First-principles data

monoclinic ordered In0.5Al0.5Se(010) slab (No. 9), slab thickness = 13.0 Å by HISS => calculated direct gap Eg,dir 2.231 eV
monoclinic SnFBr (No. 11), 2D form, layer count 1 by HSEsol => calculated direct gap Eg,dir 3.818 eV
tetragonal Cd2Zn3S4Se(100) slab (No. 119), slab thickness = 5.9 Å by AM05 => calculated direct gap Eg,dir 2.063 eV
monoclinic Mo2S2SeTe (No. 12), 2D form, number of layers: 3 by HSE06+D3 => calculated direct gap Eg,dir 1.816 eV
rhombohedral Cd3Zn2S2Te3(11-20) slab (No. 160), slab thickness = 4.3 Å by HSE12s => calculated direct gap Eg,dir 3.082 eV
trigonal BaIrAlO6(11-20) slab (No. 149), slab thickness = 5.1 Å by DFT-HSE06 => calculated direct gap Eg,dir 2.158 eV
MgZn2O3 (P-3m1) by DFT-HSE06 => calculated direct gap Eg,dir 3.735 eV; vs measured: MgZn2O3 (alloy, P63mc): band gap 3.99 eV (film, optical transmission)
monoclinic BiIn2SbTe6 (No. 6) by EV93 => calculated direct gap Eg,dir 0.477 eV
tetragonal Fr2AsOF5(100) slab (No. 107), slab thickness = 12.7 Å by TASK => calculated direct gap Eg,dir 5.147 eV
orthorhombic BaSnS3 (No. 62) by HSEsol => calculated direct gap Eg,dir 1.938 eV
tetragonal Ba2InO3F(100) slab (No. 129), slab thickness = 4.2 Å by DFT-HSE06 => calculated direct gap Eg,dir 3.082 eV
InAl3As3Sb (R3m), (11-20) surface, 6.3 Å film by DFT-PBEsol => calculated direct gap Eg,dir 0.236 eV